Computed values

At the r2SCAN, from the Fermi surface level, trigonal PtTe2 (P-3m1) shows a r2SCAN mean plasma frequency ωp of 4.29 eV. In the lab, it shows a plasma energy of 3.43 eV (in the basal plane, 10 K, Drude-Lorentz fit to infrared conductivity).
At the r2SCAN, from the Fermi surface level, NaSn2As2 (R-3m) shows a r2SCAN mean plasma frequency ωp of 2.69 eV.
According to r2SCAN, from the Fermi surface, rhombohedral PbGe2As2 (R-3m) has a r2SCAN mean plasma frequency ωp of 5.54 eV.
At the r2SCAN, from the Fermi surface level, hexagonal TiSc2 (P6/mmm) shows a r2SCAN mean plasma frequency ωp of 3.86 eV.